Lattice thermal conductivity at 300 K: calculated and measured

Th3Sb4 (I-43d). Calculations give 2.78 W/(m K) with Boltzmann equation in r2SCAN and 3.2 W/(m K) with r2SCAN+rVV10. In the lab it is 7.48 W/(m K) (thermal conductivity).

jeppeite (K2Ti6O13). Calculations give 4.01 W/(m K) with Boltzmann equation in the hybrid HSE06, by the Boltzmann equation in HSE06 and 4.2 W/(m K) with r²SCAN. Measurements give 3.52 W/(m K) (thermal conductivity, ceramic, 300 K, 2.2% porosity).

chalcopyrite AgGaSe2 (I-42d). Calculations give 0.989 W/(m K) with r²SCAN, 0.67 W/(m K) with Boltzmann equation in r2SCAN+rVV10, 1.276 W/(m K) with GGA-PBEsol, 0.92 W/(m K) with Boltzmann equation in PET-MAD, on a structure that the potential relaxed and DFT didn't, by the Boltzmann equation in a learned potential, 0.627 W/(m K) with Slack's formula on r2SCAN+rVV10's elastic constants, 1.2 W/(m K) with Boltzmann equation in the hybrid HSE06, 1.21 W/(m K) with Boltzmann equation in the hybrid HSE06, by the Boltzmann equation in HSE06 and 0.67 W/(m K) with r2SCAN+rVV10. In the lab it is 0.011 W/(cm K), or 1.1 W/(m K) (thermal conductivity, chalcopyrite, single crystal), 1 W/(m K) (thermal conductivity, chalcopyrite) and 1.2 W/(m K) (thermal conductivity, 295 K).

CdGeAs2 (I-42d). Calculations give 8.31 W/(m K) with Boltzmann equation in PET-MAD, on a structure that the potential relaxed and DFT didn't, by the Boltzmann equation in a learned potential. Experiment gives 4 W/(m K) (thermal conductivity, chalcopyrite) and 4.18 W/(m K) (thermal conductivity, alternative value 6.69).

α-SnSe. Calculations give 1.7 W/(m K) with r2SCAN+rVV10 and 1.75 W/(m K) with Boltzmann equation in r2SCAN+rVV10. In the lab it is 0.74 W/(m K) (thermal conductivity, polycrystal, 95% dense, 300 K, less the electrons' part, laser flash), 1 W/(m K) (thermal conductivity, polycrystal, 300 K, total), 0.02 W/(cm K), or 2 W/(m K) (thermal conductivity, orthorhombic distorted rock salt, 300 K) and 0.65 W/(m K) (thermal conductivity, polycrystal, 300 K, total).

MgTiO3 (R-3). Calculations give 12.31 W/(m K) with Boltzmann equation in PET-MAD, on a structure that the potential relaxed and DFT didn't, by the Boltzmann equation in a learned potential. Measurements give 7.53 W/(m K) (thermal conductivity, commercial dielectric ceramic grade) and 6.7 W/(m K) (thermal conductivity, ceramic, 298 K, 1.7% porosity).

Ni3B (Pnma). Calculations give 6.8 W/(m K) with r²SCAN. Experiment gives 42 W/(m K) (thermal conductivity) and 41.8 W/(m K) (thermal conductivity).

rock-salt ZrC. Calculations give 58 W/(m K) with r²SCAN. Experiment gives 20.5 W/(m K) (thermal conductivity, cubic, ceramic, hot pressed) and 20.6 W/(m K) (thermal conductivity, 298 K).